Simulation summary

crystal & symmetry & method & mean atomic volume [Å3/atom] & expt. \\
\hline
Y2Ir2Al & Immm & r2SCAN & 20.2 & - \\
S24Sc23Se24Tc & P1, no. 1 & r2SCAN & 21.4 & - \\
As2Te4Zr5 & C2/m, no. 12 & r2SCAN & 25.1 & - \\
Heusler Au2InSc & - & r2SCAN+rVV10 & 18.8 & volume 18.73 Å³/atom (diffraction) \\
chalcopyrite As2BeSi & - & r2SCAN & 19.0 & - \\
Ca3Ga4O9 & P-1, no. 2 & HSE06 & 13.9 & Ca3Ga4O9 (Cmm2): volume 13.39 Å³/atom (diffraction) \\
Be2Pd & Fd-3m, no. 227 & r2SCAN & 10.0 & - \\
aluminum monoselenide & R3m, no. 160 & HSE06+D3 & 23.9 & - \\
MoNTa & P4/nmm, no. 129 & r2SCAN & 12.3 & volume 12.34 Å³/atom (diffraction) \\
S5Sc6 & C2/m, no. 12 & r2SCAN & 18.7 & - \\
spinel CdS4Y2 & - & r2SCANh & 25.4 & - \\
GeLu2Te & R-3m, no. 166 & r2SCAN+rVV10 & 25.5 & - \\
CdCu2Se4Si & I-42m, no. 121 & r2SCAN+rVV10 & 22.1 & - \\
Gd4Ni3Bi8 & P-42m & r2SCAN & 25.8 & - \\
As3BaRh5 & Cmcm, no. 63 & r2SCAN & 17.8 & - \\
BeHgSe2 & I-42d, no. 122 & r2SCANh & 22.2 & - \\
Mg2CdTeSe2 & P3m1 & r2SCAN+rVV10 & 28.9 & - \\
zinc(II) oxide & - & r2SCAN+rVV10 & 11.7 & volume 11.90 Å³/atom (293 K, diffraction) \\
CaCuF4 & I4/mcm, no. 140 & r2SCAN+U & 12.4 & volume 12.43 Å³/atom (diffraction) \\
AlCOSc & R-3m, no. 166 & r2SCAN+rVV10 & 11.6 & volume 11.55 Å³/atom (293 K, diffraction) \\
Ca6Li2Tl & P-62m, no. 189 & r2SCAN & 35.9 & - \\
O5TeY2 & P2_1/c, no. 14 & r2SCAN & 16.4 & - \\
Ba3SnO4 & Pmn21 & r2SCAN & 20.3 & - \\
Sb4Ta5 & I4/m, no. 87 & r2SCAN & 21.1 & volume 20.62 Å³/atom (293 K, diffraction) \\
Bi8Ca8Cl48K7Pb & P-1, no. 2 & HSEsol & 32.1 & - \\
Ge4Y2Zr3 & Pnma, no. 62 & LDA & 19.9 & - \\
OTi6 & P-31c, no. 163 & r2SCAN & 15.2 & volume 15.49 Å³/atom (diffraction) \\
Ga3Hf3Nb2 & P6_3/mcm, no. 193 & r2SCAN & 18.3 & volume 18.30 Å³/atom (diffraction) \\
Ba4O6Pd & R-3c, no. 167 & r2SCAN & 17.4 & - \\
AlPdSn & F-43m, no. 216 & r2SCAN & 19.5 & - \\
STeTl & P1, no. 1 & r2SCAN+rVV10 & 30.1 & - \\
Mo2NbRe & Immm, no. 71 & r2SCAN & 15.9 & - \\